First-principles data

We ran rev-vdW-DF2 on SrFe2As2 (I4/mmm, #139) and found that its energy of formation is -0.59 eV/atom.

When chalcopyrite AgAlSe2 is calculated with r²SCAN, the cohesive energy is 3.62 eV per atom.

When SrBi2O6 (P-31m) is calculated with optB86b-vdW, the volume is 16.2 Å³/atom. In the lab, it shows a volume of 15.77 Å³/atom (diffraction).

When ilmenite-type NiTiO3 is calculated with HSE06+D3 (remark: D3 may have made this false), the electronic permittivity is 5.11.

We ran HSEsol on delta-TiH2 (Fm-3m) and found that its volume is 6.9 Å³/atom. Experimentally, it has a volume of 7.25 Å³/atom (diffraction).

When inverse spinel NiFe2O4 (Imma, #74) is calculated with revPBE+D3 (remark: D3 may have made this false), the lattice constant a is 5.871 Å, the lattice constant b is 5.911 Å and the lattice constant c is 8.257 Å.

When rock-salt BaS is calculated with r2SCAN+D4, the lattice constant a is 6.406 Å. When BaS (Fm-3m) is measured, a = 6.39 Å (rock salt).

When Nb5Ga3 (I4/mcm, #140) is calculated with PBEsol, the volume is 16.4 Å³/atom. Experimentally, it has a volume of 16.78 Å³/atom (diffraction).